First-principles data

Q: What does DFT (r2SCAN) give for the (001) surface of Hf2TiN2 in C2/m (16.9 Å film)?
A: The calculated band gap is 0.00 eV.

Task: estimate the WC result for ordered Ga<sub>0.5</sub>Al<sub>0.5</sub>P<sub>0.25</sub>Sb<sub>0.75</sub> in Pmm2.
Answer: formation energy -0.19 eV per atom

Task: estimate the DFT (LDA) result for the (0001) surface of Fe7Co2 in P-3m1 (21.8 Å film).
Answer: density of states within about 0.2 eV of the Fermi level 0.928 states/eV per atom, spin polarisation near the Fermi level -9.63 % and largest spin moment on one atom 2.784 μB

Q: What does HISS give for potassium manganese trichloride(010) in P2<sub>1</sub>/m (7.8 Å film) (remark: not the ground state; doubtful: it includes the strain energy of another functional's geometry)?
A: The surface energy is 0.12 J/m².

Q: What does DFT (r2SCAN) give for HgSe in Cmc21?
A: The volume is 29.6 Å³ per atom.
When HgSe (F-43m) is measured, the volume is 27.98 Å³/atom (diffraction).

Task: estimate the hybrid DFT (HSE06) result for the (100) surface of BeHg3Te4 in I-42m (12.6 Å film) (remark: doubtful: the cells may differ in a second way, such as a distortion that only some of them made, so their differences needn't come from the stated change).
Answer: calculated band gap 1.58 eV

Task: estimate the r2SCAN-L result for the Sc-Ag-Zn compound ScAg<sub>3</sub>Zn<sub>8</sub> in P3m1 (remark: doubtful: it includes the strain energy of another functional's geometry).
Answer: energy of mixing from ScZn2 and AgZn2 in the P63/mmc structure -14.61 meV/atom

Q: What does r2SCAN+SOC give for a neutral Ru<sub>Ta</sub> center in Ta-Ru compound TaRu<sub>5</sub> in C2/c (36-atom cell)?
A: The density of states within about 0.4 eV of the Fermi level is 0.963 states/eV per atom.

Task: estimate the HSE12s result for an isolated sheet of SbSeCl in P2<sub>1</sub>/m (3 layers).
Answer: ionization potential 6.49 eV

Task: estimate the PET-OMat-S (machine-learned potential) result for a neutral In<sub>Ru</sub> center in La-Ru-In compound LaRuIn<sub>5</sub> in P4/mmm (28-atom cell, from the pure elements).
Answer: formation energy 0.58 eV

Q: What does DFT-PBEsol give for a (001) film of Ba2Sr2Zn (about 13 Å thick (on the ordered crystal's own axes), with Eu for the outermost Sr)?
A: The density of states within about 0.2 eV of the Fermi level is 1.515 states/eV per atom, the spin polarisation near the Fermi level is 37.50 % and the largest spin moment on one atom is 7.290 μB.

Task: estimate the hybrid DFT (HSE06) result for the (110) surface of Y4RuCu3 in P4/mmm (7.2 Å film).
Answer: density of states within about 0.2 eV of the Fermi level 0.636 states/eV per atom

Task: estimate the hybrid DFT (HSE06) result for In<sub>2</sub>GaP<sub>2</sub>Sb in Cm.
Answer: calculated band gap 0.61 eV

Task: estimate the DFT (r2SCAN) result for a neutral As vacancy in Ca6NiAs2 in P-62m (27-atom cell, from the pure elements).
Answer: formation energy 3.72 eV

Task: estimate the OFR2 result for an In<sub>As</sub> center in Cu<sub>3</sub>AsS<sub>4</sub> in P-43m (1 in 4) (remark: doubtful: it includes the strain energy of another functional's geometry).
Answer: substitution energy -1.55 eV

Q: What does BEEF-vdW give for Ag<sub>2</sub>ZnAsS<sub>4</sub> in I-4?
A: The density of states within about 0.4 eV of the Fermi level is 0.306 states/eV per atom.

Q: What does BLYP give for Sc<sub>2</sub>C<sub>3</sub>N<sub>6</sub> in C2/m?
A: The hole mass (harmonic mean over directions) is 1.196 m_e.

Task: estimate the GAM result for a (10-10)-oriented surface of Pd-Ni compound Pd<sub>5</sub>Ni in R32 (4.0 Å film).
Answer: net magnetic moment 0.47 μB per atom

Task: estimate the r2SCAN+rVV10 result for the (100) surface of BaZnIn3 in I4mm (7.1 Å film).
Answer: work function 3.68 eV

Task: estimate the r2SCAN-L result for the Mg-Yb-Ga compound MgYbGa<sub>4</sub> in P-6m2 (remark: doubtful).
Answer: density of states within about 0.4 eV of the Fermi level 0.187 states/eV per atom

Task: estimate the DFT-PBEsol result for a neutral Cu vacancy (next to 10 Cu and 2 Mo) in MoCu5 in R-3c (36-atom cell).
Answer: density of states within about 0.4 eV of the Fermi level 0.791 states/eV per atom

Task: estimate the DFT (r2SCAN) result for a Bi<sub>Ta</sub> center in wolframite-type scandium orthotantalate (1 in 4).
Answer: calculated widest gap near the Fermi level 2.726 eV and calculated gap between filled and empty levels 2.726 eV

Task: estimate the DFT (r2SCAN) result for a Si<sub>Sb</sub> center in BiSbTe in Pnma (1 in 8).
Answer: substitution energy 1.29 eV

Task: estimate the SOGGA result for the (11-20) surface of RuPt2Au in R-3m (4.1 Å film) (remark: doubtful: it includes the strain energy of another functional's geometry).
Answer: surface energy 2.43 J/m²